C18H14FNO4 (space group No. 4) by r2SCAN+rVV10 → calculated bandgap 3.10 eV
Ni2Ta11Se8 (space group Pnnm) by HSE06 → calculated bandgap 0.00 eV
Sr5FeMo4O15 (space group No. 1) by HSE06 → calculated bandgap 1.14 eV
Sc2HfFe (space group Cmcm) by r²SCAN → calculated bandgap 0.00 eV
AmSe2Cl2 (space group No. 12) by HSE06 → calculated bandgap 1.42 eV
BaTa2V2O11 (space group No. 166) by HSE06 → calculated bandgap 4.11 eV; vs experiment: band gap = 2.36 eV (powder, UV-vis diffuse reflectance)
Y12Al7As (space group No. 140) by r²SCAN → calculated bandgap 0.00 eV
C24H12B2N4S4 (space group No. 2) by HSE06 → calculated bandgap 1.21 eV
Ba3MgNb2O9 (space group P-3m1) by HSE06 → calculated bandgap 4.27 eV
Y6Mn2In (space group No. 71) by r²SCAN → calculated bandgap 0.00 eV
Ag3ZnCr8Se16 (space group R3m) by HSE06 → calculated bandgap 0.00 eV
Ba5V5O14 (space group P1) by HSE06 → calculated bandgap 0.81 eV
Th3PN3 (space group No. 148) by HSE06 → calculated bandgap 1.13 eV
Ra2Cu(OH)6 (space group No. 14) by r2SCAN+U → calculated bandgap 2.49 eV
Ca3Zn4Ga4 (space group No. 71) by r²SCAN → calculated bandgap 0.00 eV
NaGeAsSe3 (space group P21/m) by r2SCAN+rVV10 → calculated bandgap 0.93 eV